Computed values

Compound  Symmetry  System  Method  Remark  Result  experiment
fcc Au  -  -  r²SCAN+D3  -  volume per atom 17.2 Å^3/atom  volume = 16.96 Å³/atom (diffraction)
cubic perovskite SnBaO3  -  -  BLYP  -  volume per atom 15.1 Å^3/atom  volume = 13.87 Å³/atom (diffraction)
B2 ScRh  Pm-3m  -  SCAN  -  a-axis lattice constant 3.198 Å  a = 3.204 Å (CsCl type)
defect chalcopyrite Ga2HgS4  I-4, No. 82  on the r2SCAN structure  DD-r²SCANH with spin-orbit coupling  -  calculated energy band gap 3.01 eV  band gap = 2.84 eV (defect chalcopyrite, 298 K)
KCu3S2  C2/m  -  r²SCANh  -  volume per atom 17.9 Å^3/atom  volume = 18.23 Å³/atom (diffraction)
cubic perovskite KMnF3  Pm-3m  -  r²SCAN+U  -  bulk elastic modulus 69 GPa  bulk modulus = 64.89 GPa (perovskite, single crystal, 298 K, adiabatic, ultrasonic pulse)
T′-CuNd2O4  -  -  r²SCAN+U, harmonic  without LO-TO splitting  highest optical phonon frequency at Γ 513 cm^-1  highest zone-centre phonon = 510 cm⁻¹ (single crystal, 300 K, infrared reflectance)
ε-Cu3Sn  Cmcm  -  PBE0  -  E_form -0.06 eV/atom  Cu3Sn (phase not stated): formation enthalpy = -8 kcal/mol
NaCl-type NaI  -  -  revPBE+D3  -  ε∞ 3.41  electronic permittivity = 2.93
Sn3Ce  Pm-3m, No. 221  -  vdW-DF3-opt2  in its own antiferromagnetic order  net spin moment 0.00 μ_B/atom  -
NaH3Se2O6  P21/c  -  PBE0  -  volume per atom 12.7 Å^3/atom  -
Bi2I4O13  P212121, No. 19  -  GGA-PBEsol  -  calculated energy band gap 2.83 eV  -
SrHI3O9  P21/c, No. 14  on the r2SCAN structure  G0W0@r²SCAN, plus r²SCAN's shift by spin-orbit coupling  -  calculated minimum direct energy gap 5.30 eV  -
AlTi2N  P63/mmc, No. 194  -  B3LYP  -  bulk elastic modulus 163 GPa  bulk modulus = 169 GPa (MAX phase)
Fe3Al2Si4  Cmcm  -  MS2  -  volume per atom 12.2 Å^3/atom  volume = 12.81 Å³/atom (293 K, diffraction)
MnPSe3  R-3, No. 148  -  r²SCAN+D3  D3 may have made this false  calculated energy band gap 1.59 eV  optical gap = 2.27 eV (at an unstated temperature, by optical absorption)
delafossite FeCuO2  -  -  DFT-LDA  the same as without the splitting, since it is a metal in LDA  frequency of the highest optical mode at Γ with LO–TO splitting 705 cm^-1  -
rock-salt CoO  -  -  HSE  -  ε∞ 4.92  electronic permittivity = 4.98 (295 K, infrared reflectivity)
Cr2SiO4  Fddd, No. 70  -  r²SCAN+rVV10  -  E_form -2.38 eV/atom  -
As2O5  P212121, No. 19  -  LAK  -  a-axis lattice constant 4.663 Å; unit-cell parameter b 8.483 Å; lattice constant c 8.750 Å  a = 4.626, b = 8.45, c = 8.646 Å (diffraction, on the paper's own axes)
O'3-NiNaO2  -  -  r²SCAN0  -  spin moment at the Ni site 0.97 μB  ordered moment = 1 μB (monoclinic Jahn-Teller distorted layered structure, powder, for Ni, neutron diffraction)
SiP2O7  Pa-3  -  B3LYP  -  a-axis lattice constant 7.705 Å  a = 7.48 Å (K6_1 type)
KEuSiS4  P21  -  r²SCAN+D3  -  volume per atom 24.9 Å^3/atom  volume = 24.64 Å³/atom (170 K, diffraction)
W2Na2O7  Cmce, No. 64  -  r²SCANh  -  ε∞ 3.00  -